Simulation summary

PBE gives FeIr3 (Pm-3m, no. 221) (remark: not the ground state) a magnetization M of 0.79 μ_B/atom.

PBE predicts that Hf3Co3GeSi2 (P-62m) has a mean density of states in a window of roughly ±0.2 eV centred on EF of 0.640 states/eV per atom, a spin polarization P close to the Fermi level of 3.68 % and a maximum site-projected spin moment of 0.240 Bohr magnetons.

non-SCC DFTB (tight binding) predicts that alpha-cristobalite SiO2 (P41212) (+3.6% biaxial strain in the (001) plane) has a mean atomic volume of 14.7 Å3/atom. When unstrained SiO2 (P41212) is measured, the volume is 14.27 Å³/atom (296 K, diffraction).

GFN1-xTB (tight binding) gives SiGe (P63/mmc, no. 194) a mean atomic volume of 18.6 Å3/atom.